Computed values

| Compound | Space group | System | Theory | Remark | Result | experiment |
|---|---|---|---|---|---|---|
| Zr2InN | P63/mmc | (10-11) surface | r²SCAN+rVV10 | - | surface energy per unit area 1.83 J/m2 | - |
| WCoP(111) | Pnma | nonmagnetic calculation | r2SCAN meta-GGA | - | E_vac − EF 4.58 eV | - |
| CuScO2 grown at 1100 °C (anion share 0, Cu share 1) with Mg at a doping level of 10^20.3 cm⁻³ | - | - | VASP (PBEsol with hybrid band edges) | in holes, at the solubility limit | log₁₀(doping limit/cm⁻³) 19.14 | - |
| Cu2O with 10^18 sodium dopant atoms per cubic centimetre, synthesized at 1100 °C with the anion share set to 0.92 | - | - | VASP (PBEsol) | - | acceptor level above the valence band maximum 0.145 eV | - |
| orthorhombic LaScO3 | - | - | r²SCAN+rVV10 | - | calculated smallest direct gap 4.50 eV | band gap = 6.0 eV (onset of optical conductivity) |
| BaCa(NO3)4 | I-4 | - | a hybrid's calculation of manganese's light (HSE06 ΔSCF on r²SCAN+U's structure, scaled to measurement) | - | emission energy Eem of Mn²⁺ 2.18 eV | - |
| Th2N2Se(01-11) | P-3m1 | - | r²SCAN+rVV10 | - | surface energy per unit area 1.02 J/m2 | - |
| CuAuI2 | Cmme | - | r²SCAN+rVV10 | - | D_calc 7.37 g cm⁻³; ΔE vs. competing phases 44 meV per atom; energy of cohesion 2.81 eV atom⁻¹ | - |
| KVTeO5 | P21/c | nonmagnetic calculation | r2SCAN meta-GGA | - | D_calc 3.49 g cm⁻³; energy of cohesion 4.71 eV atom⁻¹ | - |
| U2ScTiSi2 | P4/nmm | - | r2SCAN meta-GGA | the magnetic order is undecided | largest site-resolved magnetic moment 0.71 μB; volume magnetization μ0M 0.18 T; abs(P(EF)) 1 %; FM stabilisation energy against the most favourable competing order -0.2 meV per magnetic atom | - |
| SrEuF4 | P4/mmm | - | r2SCAN meta-GGA | the magnetic order is undecided | net spin moment 1.17 μB/atom | - |
| magnesium-doped GaN with a dopant concentration of 10^17 cm⁻³, annealed at 800 °C after growth at 1250 °C, an anion share of 1 and a hydrogen partial pressure of 10^−2 bar | - | - | VASP (PBEsol) | hydrogen from H2 or its compound with the anion, whichever gives it the lower chemical potential | acceptor level above the valence band maximum 0.218 eV | - |
| Al2O3: α-Al2O3 with 3 H added, in charge state +1, structure 268d36 | - | - | Our DFT code (PBEsol) | - | E_rel (start = 0) -2.58 eV | - |
| LaZn2(011) | Imma | - | RPBE | - | ΔE_N (RPBE) -1.05 eV | - |
| Mo3Ge4Si2 | Pnma | - | r2SCAN meta-GGA | - | ΔEf -0.25 eV atom⁻¹ | - |
| AuPbSn | P63mc | - | r²SCAN+rVV10 | - | ΔEf -0.03 eV atom⁻¹ | - |
| ZnBeO2 | Pna21 | - | r²SCAN+rVV10 | - | cell volume per atom 8.9 Å³/atom | - |
| BaRh2Ge2 | I4/mmm | - | r2SCAN meta-GGA | - | ΔEf -0.82 eV atom⁻¹ | - |
| KSc2F7 | Cmmm | - | r2SCAN meta-GGA | - | D_calc 3.12 g cm⁻³; ΔE vs. competing phases -23 meV per atom; energy of cohesion 5.57 eV atom⁻¹ | - |
| type-B CoSi2/Si interface with 1/3 ML B in plane 1 and a doping concentration of 3 × 10²⁰ cm⁻³ | - | - | DFT (PBEsol) | - | separation work 3.06 J/m2 | - |
| fourfold-coordinated vacancy in ZrO2 at Δμ(O) = −4 eV | - | - | VASP (PBEsol, Makov-Payne) | Fermi level 2 eV below the conduction edge | formation energy E_f 0.398 eV | - |
| Sr2ThC6(1-12) | P-1 | - | r²SCAN+rVV10 | - | surface energy per unit area 0.75 J/m2 | - |
| L10 PdCd(101) | - | - | r2SCAN meta-GGA | - | surface energy per unit area 1.09 J/m2 | - |
| Y3Cu4Si4 | Immm | compare: mixture | RPBE | - | GGA-RPBE energy gap 0.00 eV | - |
| LaAlH6 | R-3m | Be substituting for Al (Be_Al) | the study of a defect (r²SCAN, against HSE06's band edges) | - | E_form (mid-gap Fermi level, growth conditions favoring the defect) 0.89 eV | - |
| CuGaI4 | I-4 | - | HSE06+D3 | - | calculated smallest direct gap 2.95 eV; D_calc 5.25 g cm⁻³; ΔE vs. competing phases -29 meV per atom | - |
| YBiCl6 | Fdd2 | - | r²SCAN+rVV10 | - | cell volume per atom 31.3 Å³/atom | - |
| AlB2-type ThAl2 | - | - | DFT (PBE) | - | ΔEf -0.45 eV atom⁻¹ | formation enthalpy = -140 kJ/mol (298 K, direct synthesis calorimetry) |
| H3C–Si–Si–NH2 dimers at +2% strain | - | - | r²SCAN ΔSCF with a full core hole | - | left-atom Si 2p core level shift 0.22 eV; Si 2p core-level shift of the right atom 0.55 eV | - |
| LuN | Fm-3m | - | r2SCAN meta-GGA | - | bulk modulus B0 186 GPa | - |
| Pt3In7(110) | Im-3m | - | DFT (PBE) | - | surface energy per unit area 0.80 J/m2 | - |
| WO2Cl2(100) | Cc | - | HSE06, with the vacuum from r²SCAN+rVV10 | - | HSE06 ionization potential 8.88 eV; HSE06 electron affinity 5.69 eV | - |